DFT results

Within HSE06@PBE, an isolated sheet of GST124 (+1% uniaxial strain along a shortest lattice vector) is found to have a calculated E_g of 0.7 eV.

Ga5As2Sb3 (I-4m2) (+1.6% uniaxial strain along [110]) was studied in GAM, where its cell volume per atom equals 29 Å³/atom.

the Zr-Ga compound Zr3Ga4 (Immm) was studied in PET-OMat-S (machine-learned potential), where its cell volume per atom equals 19 Å³/atom.

RuPt2PdSi4 (ruthenium platinum palladium silicide) (Pm) was studied in SevenNet-l3i5 (machine-learned potential) (remark: without LO-TO splitting), where its maximum zone-center phonon frequency (no LO-TO splitting) equals 374 cm⁻¹.

Within vdW-DF3-opt1, TiNb3C2P2 (P3m1) is found to have a heat of formation of -1.0 eV per atom.

Zr4RuAlC2 (zirconium ruthenium aluminum carbide) (P-6m2) (at 12 GPa) was studied in r2SCAN meta-GGA, where its calculated E_g equals 0.0 eV.

Within SCAN, CsO3Cl (R3m) is found to have a heat of formation of -0.9 eV per atom. Measurements on it find a formation enthalpy of -411.7 kJ/mol, or -0.8534 eV/atom (298.15 K, National Bureau of Standards evaluation of thermochemical measurements).

Within optB88-vdW, CsGeO6Cl (P312) (-0.8% uniaxial strain along [11-20]) (remark: doubtful) is found to have a hole conductivity effective mass (directional harmonic mean) of 5.629 mₑ.

ramsdellite-type titanium dioxide (+1% biaxial strain in the (100) plane) was studied in GGA-PBEsol, where its energy difference ΔE with respect to the unstrained lattice equals 1.538 meV/atom and its mean in-plane stress σ_∥ (positive = tensile) equals 2.249 GPa.

Within HSE06 hybrid DFT, C19Cr2Fe3O19Sb2 (P-1) (-1% uniaxial strain along [010]) is found to have a calculated E_g of 2.8 eV.

CuBiO2 (copper bismuth oxide) (P2_1/m) was studied in r²SCAN+rVV10, where its cell volume per atom equals 16 Å³/atom.

Within GGA-PBEsol, the Cu-Ni compound Cu3Ni2 (P-3m1) is found to have a heat of formation of 0.3 eV per atom.

Within GGA-PBEsol, SrMnIrAs2 (F222) (+1.6% uniaxial strain along [001]) is found to have a magnetic moment of 0.0 Bohr magnetons per atom.

Within AM05, C15 ZrFe2 (Fd-3m) (-0.5% biaxial strain in the (001) plane) is found to have a magnetic moment of 1.0 Bohr magnetons per atom. Measurements on unstrained ZrFe2 (Fd-3m) find a net moment of 1.05 μB/atom (at 4.2 K).

the La-Ru-Pb compound LaRuPb (P4/nmm) (on the lattice of LaRuGe) was studied in optB88-vdW, where its N(E) within ~0.2 eV of E_F equals 0.974 states/eV per atom.

Within MACE-MPA-0 (machine-learned potential), Hf3TiP4 (hafnium titanium phosphide) (P2/c) is found to have a B_0 of 129 GPa.

VPd4Si5 (vanadium palladium silicide) (P3m1) was studied in MACE-MPA-0 (machine-learned potential), where its lowest zone-center optical phonon frequency (negative if imaginary) equals 40.25 cm⁻¹.

Within r2SCAN meta-GGA, IrPt2PdSi4 (iridium platinum palladium silicide) (Pm) is found to have a unit-cell parameter a of 5.508 Å, a length of lattice vector b of 3.564 Å, a c of 6.026 Å, a density of 11.25 g/cm3, an average nearest-neighbor distance of 2.414 Å and a β angle of the conventional unit cell of 90.45 degrees.

AlIn3Br12 (aluminum indium bromide) (C2) (+0.8% biaxial strain in the (100) plane) was studied in sX-LDA, where its calculated E_g equals 3.5 eV.

the Fe-Ga compound FeGa (Pm-3m) was studied in rSCAN, where its cell volume per atom equals 13 Å³/atom. Experiment gives FeGa (R-3m) a volume of 13.33 Å³/atom (diffraction).

MgNi2Te3 (P6322) (+0.8% biaxial strain in the (0001) plane) was studied in GGA-PBEsol, where its N(E) within ~0.4 eV of E_F equals 0.593 states/eV per atom, its energy difference ΔE with respect to the unstrained lattice equals 0.928 meV/atom and its mean in-plane stress σ_∥ (positive = tensile) equals 0.939 GPa.

ScAu6Zn (P4/mmm) (on the lattice of TiAu6Zn) was studied in HSE06 hybrid DFT (remark: doubtful: it relaxed to a cell whose proportions differ from the given one's by over 8%), where its calculated E_g equals 0.0 eV.

Ca2OsBiO6 (calcium osmium bismuth oxide) (R-3) was studied in r2SCAN meta-GGA, where its calculated E_g equals 0.6 eV.

FePt4Zn (P4/mmm) (-1.5% biaxial strain in the (001) plane) was studied in GGA-PBEsol, where its cell volume per atom equals 14 Å³/atom.